Computed values

* Rh5Sn (space group Cmmm, orthorhombic): hybrid DFT (HSE06) density of states within about 0.4 eV of the Fermi level 0.760 states/eV per atom
* Mn3PdPt2Ni6 (space group C2/m, monoclinic): DFT (r2SCAN) density of states within about 0.4 eV of the Fermi level 0.636 states/eV per atom, spin polarisation near the Fermi level -29.46 %, highest zone-centre vibration of the computed cell 276.1 cm⁻¹, largest spin moment on one atom 3.842 μB, energy of mixing from MnPtNi2 and MnPdNi2 in the P4/mmm structure -1.798 meV/atom
* AlGa2PSb2 (space group Cm, monoclinic): DFT (r2SCAN) density of states within about 0.4 eV of the Fermi level 0.046 states/eV per atom, highest zone-centre vibration of the computed cell 351.7 cm⁻¹
* MoIrPt8 (space group P4/m, tetragonal): WC density of states within about 0.4 eV of the Fermi level 0.988 states/eV per atom
* CoPt4 (space group I4/m, tetragonal): DFT (PBEsol) density of states within about 0.4 eV of the Fermi level 1.323 states/eV per atom, spin polarisation near the Fermi level -24.94 %, largest spin moment on one atom 1.976 μB
* Ta2MoWN4 (space group Amm2, orthorhombic): hybrid DFT (HSE06) density of states within about 0.4 eV of the Fermi level 0.315 states/eV per atom, highest zone-centre vibration of the computed cell 645.6 cm⁻¹, energy of mixing from Mo3WN4 and Ta3WN4 in the P-6m2 structure -1.029 meV/atom
* Nb2VWAl2 (space group C2/m): LDA (VWN) density of states within about 0.4 eV of the Fermi level 0.796 states/eV per atom
* Zr2TiRh9 (space group P-3m1): optB86b-vdW density of states within about 0.4 eV of the Fermi level 0.910 states/eV per atom
* Ta2WSnS8 (space group P3m1): rVV10 density of states within about 0.4 eV of the Fermi level 0.393 states/eV per atom
* MgScNi4 (space group F-43m): r²SCAN+rVV10 density of states within about 0.4 eV of the Fermi level 0.785 states/eV per atom
* hexagonal VB2: HISS density of states within about 0.4 eV of the Fermi level 0.274 states/eV per atom
* TiW2MoS2Se6 (space group Pmm2, orthorhombic): vdW-DF-cx density of states within about 0.4 eV of the Fermi level 0.358 states/eV per atom
* Zr2HfNbSe8 (space group C2/m, monoclinic): hybrid DFT (HSE06) density of states within about 0.4 eV of the Fermi level 0.296 states/eV per atom
* MnZn12 (space group Im-3, cubic), with the lattice vectors of MnAl12: DFT (r2SCAN) density of states within about 0.4 eV of the Fermi level 0.356 states/eV per atom, spin polarisation near the Fermi level -8.92 %, largest spin moment on one atom 3.762 μB
* CaRhN (space group P42/mmc): DFT (r2SCAN) density of states within about 0.4 eV of the Fermi level 0.420 states/eV per atom
* WB2 (space group Cmmm, orthorhombic): DFT (PBEsol) density of states within about 0.4 eV of the Fermi level 0.433 states/eV per atom, highest zone-centre vibration of the computed cell 859.7 cm⁻¹
* SrAg4Hg (space group P-6m2): DFT (PBEsol) density of states within about 0.4 eV of the Fermi level 0.372 states/eV per atom, highest zone-centre vibration of the computed cell 201.2 cm⁻¹
* AgCuIn4 (space group P4/mmm, tetragonal): DFT-LDA density of states within about 0.4 eV of the Fermi level 0.362 states/eV per atom
* V2MoTe6 (space group C2/m): BEEF-vdW density of states within about 0.4 eV of the Fermi level 0.555 states/eV per atom
* Cu10AgAu (space group C2/m): hybrid DFT (HSE06) density of states within about 0.4 eV of the Fermi level 0.238 states/eV per atom, energy of mixing from Cu5Au and Cu5Ag in the Cmmm structure -1.151 meV/atom
* TaMnRh2 (space group P4/mmm): DFT (PBEsol) density of states within about 0.4 eV of the Fermi level 0.828 states/eV per atom, spin polarisation near the Fermi level -21.30 %, highest zone-centre vibration of the computed cell 255.0 cm⁻¹, largest spin moment on one atom 2.355 μB
* PtNiCu2 (space group P4/mmm): vdW-DF3-opt1 density of states within about 0.4 eV of the Fermi level 1.351 states/eV per atom
* MnGa4 (space group Im-3m, cubic), (111) plane strained biaxially by -1%: PBEsol+SOC density of states within about 0.4 eV of the Fermi level 0.413 states/eV per atom, largest spin moment on one atom 1.094 μB, largest orbital moment on one atom, in size 0.004 μB [lab value: unstrained MnGa4 (cubic PtHg4 type, Im-3m): ordered moment 0.8 μB (for Mn, 1.5 K, neutron powder diffraction)]
* ScAlB4 (space group P6/mmm, hexagonal), 2/2 SL: hybrid DFT (HSE06) density of states within about 0.4 eV of the Fermi level 0.154 states/eV per atom